DFT results

We ran r2SCAN+U on orthorhombic Cu2GeO3 (space group Cmc2_1) and found that its calculated bandgap energy is 1.13 eV.
When hexagonal rhenium osmium boride ReOs3B4 (space group P-6m2) is calculated with r2SCAN, the calculated bandgap energy is 0.00 eV.
We ran HSE06 on rhombohedral Sn2TeBr2 (space group R-3m) and found that its calculated bandgap energy is 1.56 eV.
When InGaAl8Bi2Sb8 (space group P3m1) is calculated with r2SCANh, the calculated bandgap energy is 0.56 eV.
We ran r2SCAN+rVV10 on tetragonal zirconium tin telluride Zr5SnTe2 (space group I4/mcm) and found that its calculated bandgap energy is 0.00 eV.
We ran HSE06 on cubic Cs2Pt intermetallic (space group Pn-3m) and found that its calculated bandgap energy is 0.71 eV.
We ran HSE06 on orthorhombic IrPTe (space group Pbca) and found that its calculated bandgap energy is 1.62 eV.
When delafossite YCuO2 (space group R-3m) is calculated with r2SCAN+U, the calculated bandgap energy is 3.29 eV. In the lab, YCuO2 (phase not stated) shows an optical gap of 3.5 eV.
We ran HSE06 on rhombohedral FeLaO3 and found that its calculated bandgap energy is 3.73 eV.
We ran HSE06 on trigonal lithium titanium oxide Li2Ti4O9 (space group P-3c1) and found that its calculated bandgap energy is 4.21 eV.
We ran HSE06 on brannerite-type MgV2O6 (space group C2/m) and found that its calculated bandgap energy is 4.14 eV.
When monoclinic Na2LaAgB2O6 (space group P2_1/c) is calculated with HSE06, the calculated bandgap energy is 4.59 eV.
We ran r2SCAN on orthorhombic molybdenum carbide Mo3C2 (space group Pnnm) and found that its calculated bandgap energy is 0.00 eV. Measurements on Mo3C2 (complex hexagonal, P63/mmc) find a band gap of 0 eV (a metal, no gap).
We ran HSE06 on orthorhombic zinc gold indium telluride Zn2AuInTe4 (space group Pmn2_1) and found that its calculated bandgap energy is 1.05 eV.
We ran HSE06 on rhombohedral HfGeSe3 (space group R3m) and found that its calculated bandgap energy is 0.00 eV.
When rhombohedral CrTi3P6O24 (space group R3) is calculated with HSE06, the calculated bandgap energy is 1.56 eV.
When cubic ordered In0.25Ga0.75Sb (space group P-43m) is calculated with HSE06, the calculated bandgap energy is 0.44 eV. Measurements on In0.25Ga0.75Sb (alloy, F-43m) find a band gap of 0.5 eV (polycrystal, 300 K, electrical and optical).
We ran r2SCAN on tetragonal Pd2CuZn2Al intermetallic (space group P4/mmm) and found that its calculated bandgap energy is 0.00 eV.
When rhombohedral lanthanum rhodium oxide La6RhO12 (space group R-3) is calculated with r2SCAN, the calculated bandgap energy is 0.74 eV.
We ran HSE06 on orthorhombic TaHfO3N (space group Amm2) and found that its calculated bandgap energy is 3.49 eV. In experiments on Ta0.5Hf0.5N0.5O1.5 (alloy, P21/c), the band gap is 2.27 eV (diffuse reflectance).
We ran HSE06 on trigonal Ga3Ge2As3H4Cl4 (space group P3m1) and found that its calculated bandgap energy is 1.64 eV.
When monoclinic BiSbTe3 (space group P2_1/m) is calculated with HSE06, the calculated bandgap energy is 0.66 eV.
We ran HSE06 on rhombohedral N3H12Pb3BiTe4F4 (space group R3m) and found that its calculated bandgap energy is 1.49 eV.
When tetragonal V7Fe17Ga4Al4 intermetallic (space group P4/mmm) is calculated with r2SCAN, the calculated bandgap energy is 0.00 eV.
We ran HSE06 on MgO (space group P63/mmc) and found that its calculated bandgap energy is 6.21 eV. In the lab, MgO (rocksalt, Fm-3m) shows a band gap of 7.77 eV (300 K).
We ran HSE06 on post-aragonite BaCO3 and found that its calculated bandgap energy is 6.46 eV.
We ran r2SCAN on triclinic ReMo5TbSe2S6 (space group P1) (remark: 4f levels left out) and found that its calculated bandgap energy is 1.19 eV.
When NH4LiSeO4 (space group Pna21) is calculated with r2SCAN, the calculated bandgap energy is 4.84 eV.
When K3NaMg2Si2O8 (space group Pca21) is calculated with HSE06, the calculated bandgap energy is 5.55 eV.
We ran HSE06 on cubic lithium yttrium tungsten oxide Li3Y3W2O12 (space group Ia-3d) and found that its calculated bandgap energy is 4.96 eV.
We ran HSE06 on CuAsTe (space group Pnma) and found that its calculated bandgap energy is 0.00 eV.
When (O2)NbF6 (space group Immm) is calculated with r2SCAN+rVV10, the calculated bandgap energy is 1.03 eV.